According to DD-r2SCANH with spin-orbit coupling, Na2MgSnS4 (#82) has a calculated band-gap energy of 4.44 eV. According to HSE06, Cs2TlGaF6 (#225) has a calculated band-gap energy of 6.16 eV. According to r²SCAN, Tl3OBr (#62) has a calculated band-gap energy of 1.57 eV. At the HSE06 level, Mg(OH)F (Pmn21) shows a calculated band-gap energy of 7.02 eV. According to HSE06, Ca3AsBr3 (Pm-3m) has a calculated band-gap energy of 2.49 eV. According to HSE06, Na2BeSe2 (#72) has a calculated band-gap energy of 3.89 eV. At the r2SCAN+rVV10 level, HfTeI (#2) shows a calculated band-gap energy of 0.00 eV. According to HSE06, Na5AgTe3 (I-4m2) has a calculated band-gap energy of 2.30 eV. As measured, Cd(OH)2 (P-3m1) has a band gap of 4.45 eV (nanostructure, 40 nm, optical absorption). According to HSE06, Cd(OH)2 (P21) has a calculated band-gap energy of 3.43 eV. According to HSE06, CaHfO3 (#161) has a calculated band-gap energy of 6.41 eV. At the HSE06 level, ZrNSe (#164) shows a calculated band-gap energy of 0.00 eV. According to HSE06, Ba3BeO3Te (P63/mmc) has a calculated band-gap energy of 4.02 eV. At the HSE06 level, Tl2HfBr6 (#225) shows a calculated band-gap energy of 4.07 eV. According to HSE06, Li2PbCl6 (#146) has a calculated band-gap energy of 2.71 eV. According to HSE06, scheelite-type CaZnF4 has a calculated band-gap energy of 7.76 eV. According to r²SCAN, CaMg2Cl6 (#162) has a calculated band-gap energy of 6.22 eV.